Computed values

With DFT-PBEsol, we obtain for TaRu4Au (F-43m) a Poisson's ratio νH in the Hill approximation of 0.374, a longitudinal wave speed cL in a polycrystal of 5.100 km s⁻¹, a speed of sound (shear waves, polycrystal) of 2.285 km s⁻¹ and an elastic Debye temperature θD of 310.7 K.

Measurements on unstrained CrSi2 (P6422) find a volume of 12.02 Å³/atom (diffraction). Calculations on C40 CrSi2 (P6222) (+2% uniaxial strain along [11-20]) with DFT-r2SCAN yield an atomic volume of 11.7 Å³ per atom.

With DFT-PBEsol, we obtain for NiCo2Ge2 (Pmma) an atomic volume of 12.1 Å³ per atom.

With DFT-r2SCAN, we obtain for chalcopyrite ZnSiAs2 (-1.2% biaxial strain in the (110) plane) a strain energy Es of 3.401 meV atom⁻¹ and a half-trace of the in-plane stress tensor (compression negative) of -2.071 GPa.

With DFT-r2SCAN, we obtain for CaBe2Ge2-type UCo2P2 a ΔEf of -0.89 eV/atom.

Calculations on Li3BiSe4 (I-42m) with vdW-DF-cx (remark: doubtful) yield a CBM effective mass of 0.52 m_0.

With WC, we obtain for CuScAlSe2Te2 (C2) an electronic DOS in a window of about ±0.2 eV centered on the Fermi energy of 0.233 states/eV per atom.

Calculations on Ca5PdAg4 (P4/mmm) with DFT-PBEsol yield a C33 of 60.43 GPa, a C44 of 24.26 GPa, a Poisson's ratio νH in the Hill approximation of 0.307, a longitudinal wave speed cL in a polycrystal of 3.696 km s⁻¹, a speed of sound (shear waves, polycrystal) of 1.950 km s⁻¹ and an elastic Debye temperature θD of 226.8 K.

Calculations on K3AsS4 (I-43m) with PET-MAD-S 1.6 (machine-learned potential) yield a frequency of the lowest Γ-point optical mode (negative values denote imaginary frequencies) of 61.41 1/cm.

Calculations on Cu6AgAuZn4 (I4/mmm) with PET-OMat-S (machine-learned potential) yield a VRH shear modulus G of 27.92 GPa, an E_VRH of 77.65 GPa, a C11 of 191.2 GPa, a C12 of 49.05 GPa, a C13 of 114.4 GPa and a C33 of 125.7 GPa.

With DFT-PBEsol, we obtain for P3Cl14Br (I4/m) (-2% uniaxial strain along [110]) an atomic volume of 25.9 Å³ per atom.

Calculations on TaCoNiGa (F-43m) (on the lattice of TaCoNiAl) with DFT (LDA) yield a net magnetization of 0.00 Bohr magnetons per atom.

Calculations on RhNi4 (I4/mmm) (-2% biaxial strain in the (001) plane) with LDA+SOC yield an electronic DOS in a window of about ±0.2 eV centered on the Fermi energy of 1.771 states/eV per atom, a largest local spin magnetic moment μ_spin of 0.607 Bohr magnetons and a highest atom-resolved orbital moment mL in absolute value of 0.049 Bohr magnetons.

With DFT-r2SCAN, we obtain for Mg2NiO3 (Immm) (remark: doubtful) a CBM effective mass of 2.29 m_0.

Calculations on CTe2 (Pa-3) with HSE06+D3 yield a calculated density of 3.724 g/cm³, an average nearest-neighbor distance of 1.896 Å and a first-shell ⟨d⟩ at the Te site of 1.896 Å.

With DFT-r2SCAN, we obtain for Ta3Si (I-4) an electronic DOS in a window of about ±0.4 eV centered on the Fermi energy of 0.601 states/eV per atom, a VRH shear modulus G of 92.30 GPa, an E_VRH of 242.9 GPa, a C11 of 318.7 GPa, a C12 of 201.3 GPa and a C13 of 136.8 GPa.

Calculations on LaCrRh6 (P4/mmm) with DFT-PBEsol yield an electronic DOS in a window of about ±0.2 eV centered on the Fermi energy of 0.940 states/eV per atom, a VRH shear modulus G of 88.61 GPa, an E_VRH of 231.5 GPa, a C11 of 315.9 GPa, a C12 of 163.2 GPa and a C13 of 143.8 GPa.

With DFT (LDA), we obtain for NbIr2Al (Fm-3m) an electronic DOS in a window of about ±0.2 eV centered on the Fermi energy of 1.412 states/eV per atom and an average vF of 2.331 10⁵ m/s.

Calculations on Ti2NbVO8 (P2/m) with MACE-MPA-0 (machine-learned potential) yield an atomic volume of 11.3 Å³ per atom.

Calculations on CoFe7 (Fm-3m) with TM (remark: doubtful: it includes the strain energy of another functional's geometry) yield a ΔEf of 0.16 eV/atom.

With DFT-HSE06, we obtain for Ca2BiInS5 (Cmc21) an atomic volume of 23.6 Å³ per atom.

Calculations on VWZn (P3m1) with DFT-HSE06 (remark: doubtful: it includes the strain energy of another functional's geometry) yield a ΔEf of 0.16 eV/atom.

Calculations on MgCd2ZnTe4 (R3m) with DFT-HSE06 yield a calculated minimum vertical band gap of 1.820 eV.

With PBEsol+D3, we obtain for AsOF (Cc) (+1% biaxial strain in the (100) plane) a CBM effective mass of 0.85 m_0.

Calculations on Ba2CuO2ClBr (I4mm) (on the lattice of Sr2CuO2ClBr) with DFT-r2SCAN yield an electronic DOS in a window of about ±0.2 eV centered on the Fermi energy of 0.111 states/eV per atom.

Calculations on Sc4Mn4PbSi3 (I4mm) (spins alternating (101) planes) with DFT-PBEsol yield an electronic DOS in a window of about ±0.4 eV centered on the Fermi energy of 0.845 states/eV per atom, a largest local spin magnetic moment μ_spin of 0.914 Bohr magnetons and a ΔE vs. FM start of -0.43 meV per Mn atom.

Calculations on Fe3Pt12Cu (P4/mmm) with DFT-HSE06 (remark: not the ground state) yield a net magnetization of 1.03 Bohr magnetons per atom.

Calculations on TiHfZrTaSe8 (Cm) (at 2 GPa) with r2SCAN+D3(BJ) yield an electronic DOS in a window of about ±0.4 eV centered on the Fermi energy of 0.326 states/eV per atom.

Calculations on CuCo (Pmma) with EAM (force field) yield an atomic volume of 11.5 Å³ per atom.

With SCAN+rVV10, we obtain for SrCu4Ge3 (P4/mmm) an electronic DOS in a window of about ±0.2 eV centered on the Fermi energy of 0.385 states/eV per atom.

With PET-OMat-S (machine-learned potential), we obtain for MnPdNi6 (P-6m2) a C44 of 53.66 GPa, a Poisson's ratio νH in the Hill approximation of 0.332, a longitudinal wave speed cL in a polycrystal of 5.495 km s⁻¹, a speed of sound (shear waves, polycrystal) of 2.759 km s⁻¹ and an elastic Debye temperature θD of 405.8 K.

Calculations on Cs2PtF6 (P-3m1) (+2.25% shear strain between [1-100] and [11-20]) with GW (G0W0 from PBE) yield a calculated minimum vertical band gap of 6.447 eV.